Computed values

r2SCAN run on TiRh2Al3 (space group P4/mmm) (remark: without LO-TO splitting) finished: highest zone-center phonon frequency = 399 cm-1
WC run on CuO (space group P42/mmc), -1.6% axial strain in the [100] direction (remark: without LO-TO splitting) finished: highest zone-center phonon frequency = 546 cm-1; vs lab value: unstrained CuO (monoclinic tenorite, C2/c): highest zone-centre phonon 633.5 cm⁻¹ (powder, in situ Raman)
HISS run on VNi6Bi (space group P4/mmm), -2% equibiaxial strain in (001) finished: volume = 12 Å³/atom
evGW@r²SCAN run on HgBeZn2S2Se2 (space group P2), applied [001]–[010] shear of +3% finished: calculated band gap = 2.4 eV
r2SCAN run on Co2NiSi3P6 (space group C2), external pressure of 4 GPa finished: lattice constant a = 11.74 Å, lattice constant b = 4.903 Å, lattice constant c = 7.246 Å, density = 3.852 g/cm³, mean distance to the nearest neighbour = 2.160 Å, shortest distance from P to its first shell of neighbours = 2.129 Å
MACE-MPA-0 (machine-learned potential) run on K2CsOBr (space group P4/mmm) finished: bulk modulus = 20 GPa
PBEsol run on ordered Rb0.5K0.5CuO (space group Amm2) finished: volume = 22 Å³/atom
HSE06 run on NaSrSCl (space group R3m) (remark: doubtful: it includes the strain energy of another functional's geometry) finished: formation energy = -2.0 eV/atom
AM05 run on CsHgBiF6 (space group P312) finished: formation energy = -2.1 eV/atom
WC run on NbAu (space group P4/nmm) finished: calculated band gap = 0.0 eV
PET-MAD-S 1.6 (machine-learned potential) run on CuGa2AsSeS (space group C2221) finished: volume = 21 Å³/atom
SG4 run on AlB4N5 (space group I-4m2) finished: calculated band gap = 3.0 eV
LDA run on pyrochlore Cd2Ta2O7 finished: calculated band gap = 1.9 eV; vs lab value: band gap 3.35 eV
r2SCAN run on SrLa2Se4 (space group Fd-3m) finished: hole mass (harmonic mean over directions) = 1.070 m_e
HSE06+D3(BJ) run on Lu2BrClI4 (space group Pm) finished: bulk modulus = 18 GPa
HSE06 run on PbSe (space group R-3m) finished: calculated band gap = 0.7 eV; vs lab value: PbSe (phase not stated): band gap 0.27 eV (bulk)
HISS run on Ba2PbS3 (space group P-3m1) finished: calculated band gap = 3.1 eV
r²SCAN+rVV10 run on Bi2GeO5 (space group Cmc21), +3% biaxial strain in the (001) plane finished: energy relative to the unstrained cell = 14.90 meV/atom, mean in-plane stress, positive in tension = 5.194 GPa
PBEsol run on GaAl2NP2 (space group P3m1), -1% equibiaxial strain in (0001) finished: lowest optical phonon at the zone centre (negative if imaginary) = 79.09 cm⁻¹
r2SCAN run on HfVTi2N4 (space group Pmm2) finished: phonon-limited resistivity at 300 K = 55 μΩ cm
rVV10 run on CoPb2I6 (space group C2/m) (remark: without LO-TO splitting) finished: highest zone-center phonon frequency = 147 cm-1
LDA run on ordered PbGe0.5Sn0.5 (space group P3m1) finished: volume = 32 Å³/atom
PBEsol run on Nb2Hf2GeSi (space group P4mm) finished: volume = 17 Å³/atom
MS-B86bl run on AuLi3 (space group Pm-3m) finished: formation energy = -0.4 eV/atom
r2SCAN run on rhombohedral Al4C3 (space group R-3m), +3% axial strain in the [11-20] direction finished: energy relative to the unstrained cell = 9.101 meV/atom, uniaxial stress, positive in tension = 8.410 GPa
HSE06+D3(BJ) run on ordered In0.5Ga0.5SeI (space group Cm), -1.5% equibiaxial strain in (010) finished: calculated band gap = 1.9 eV
SCAN+rVV10 run on Hf2BSe MAX phase (remark: doubtful: it includes the strain energy of another functional's geometry) finished: formation energy = -1.1 eV/atom
r2SCAN run on ordered RbLiTe0.5Se0.5 (space group Imma) finished: lattice constant a = 6.773 Å, lattice constant b = 6.813 Å, lattice constant c = 15.46 Å, density = 3.643 g/cm³, mean distance to the nearest neighbour = 2.994 Å, shortest distance from Te to its first shell of neighbours = 2.894 Å
PET-OMAD-S (machine-learned potential) run on NbTi2Mo3 (space group Amm2) finished: shear modulus (Hill average) = 34.44 GPa, Young's modulus (Hill average) = 96.80 GPa, Poisson's ratio (Hill average) = 0.405, longitudinal speed of sound in a polycrystal = 5.076 km/s, transverse speed of sound in a polycrystal = 2.024 km/s, elastic Debye temperature = 272.7 K
r²SCAN+D3(BJ)-ATM run on LiNbO3-type ZnSnO3 (space group R3c), +2.25% axial strain in the [0001] direction finished: energy relative to the unstrained cell = 3.606 meV/atom, uniaxial stress, positive in tension = 4.635 GPa
PBEsol+DMFT run on SnMo2CGe2 (space group I-4m2) finished: largest lasting moment of a d shell in the paramagnet = 0.166 μB, largest instantaneous moment of a d shell = 1.759 μB, mass enhancement of the quasiparticles = 1.114
SevenNet-0 (machine-learned potential) run on HfPdGa2 (space group P4/mmm) finished: shear modulus (Hill average) = 33.98 GPa, Young's modulus (Hill average) = 93.41 GPa, elastic constant C11 = 146.8 GPa, elastic constant C12 = 106.0 GPa, elastic constant C13 = 111.0 GPa, elastic constant C33 = 170.8 GPa